First-principles data

1. tetragonal Si₂Y, +1% biaxial strain in the (001) plane: HISS cell volume per atom 18.9 Å³ per atom [experimental value: unstrained Si2Y (P6/mmm): volume 17.71 Å³/atom (diffraction)]
2. In2Si2O7 (C2/m), -1.6% uniaxial strain along [010]: PET-OMAD-S (machine-learned potential) cell volume per atom 12.0 Å³ per atom [experimental value: unstrained In2Si2O7 (C2/m): volume 11.89 Å³/atom (300 K, diffraction)]
3. LaGa3Al4 (P4/mmm): r2SCAN+D4 cell volume per atom 19.6 Å³ per atom
4. TaRh2B4 (Immm), -0.75% uniaxial strain along [001]: r2SCAN+D3(BJ)+SOC cell volume per atom 9.3 Å³ per atom
5. MgYScCo2 (I-4m2): SevenNet-0 (machine-learned potential) cell volume per atom 18.7 Å³ per atom
6. Ga₂In₃P₃Sb₂ (R3m, No. 160), +1% uniaxial strain along [1-100]: GGA-PBEsol cell volume per atom 26.8 Å³ per atom
7. AsGa₂Sb₅Sn₂Zn₂ (C2, No. 5): HSE06 hybrid DFT cell volume per atom 29.8 Å³ per atom
8. PtB (platinum boride) (C2/m, No. 12): DFT-LDA cell volume per atom 11.3 Å³ per atom [experimental value: PtB (P63/mmc): volume 9.91 Å³/atom (diffraction)]
9. Al₄InP₂Sb₃ (R3m, No. 160), at 4 GPa: mBEEF cell volume per atom 25.2 Å³ per atom
10. Al₇As₄GaN₄ (R3m, No. 160): HSE06 hybrid DFT cell volume per atom 16.0 Å³ per atom
11. AlGeLa (P6₃/mmc, No. 194): HSE06 hybrid DFT cell volume per atom 23.4 Å³ per atom [experimental value: AlGeLa (I41md): volume 23.23 Å³/atom (diffraction)]
12. MoTaNbAl₉ intermetallic (Fmm2, No. 42): r2SCAN+SOC cell volume per atom 15.4 Å³ per atom